{"formula": "Bi1 Cl1 O2 Zn1", "sg": "P4mm, #99", "case": "compare: mixture", "xc": "DFT-LDA", "LDA equilibrium volume [Å^3/atom]": 16.91, "LDA-calculated formation enthalpy ΔHf at 0 K [eV/atom]": -1.544}
{"formula": "Pd2Si", "sg": "P-62m", "case": "compare: elements", "xc": "DFT-LDA", "LDA equilibrium volume [Å^3/atom]": 13.56, "LDA-calculated formation enthalpy ΔHf at 0 K [eV/atom]": -0.771, "expt.": "volume 13.94 Å³/atom (diffraction), formation enthalpy -240 kJ/mol (298 K)"}
{"formula": "Ge1 Na1 Ni2 O6", "sg": "C2/m, #12", "case": "compare: mixture", "xc": "DFT-LDA", "LDA equilibrium volume [Å^3/atom]": 11.25, "LDA-calculated formation enthalpy ΔHf at 0 K [eV/atom]": -1.491, "largest magnetic moment on any atom from DFT-LDA [Bohr magnetons]": 0.33}
{"formula": "Ac1 Au1 N1", "sg": "C2/m, #12", "case": "compare: mixture", "xc": "DFT-LDA", "LDA equilibrium volume [Å^3/atom]": 20.96, "LDA-calculated formation enthalpy ΔHf at 0 K [eV/atom]": -0.868}